First-principles data

- BaIn2P2 [P21/m]: r2SCAN volume 27.8 Å³/atom; vs measured: volume 26.92 Å³/atom (90 K, diffraction)
- Zr4N [Cmce, No. 64]: r2SCAN+rVV10 net magnetic moment 0.00 μB/atom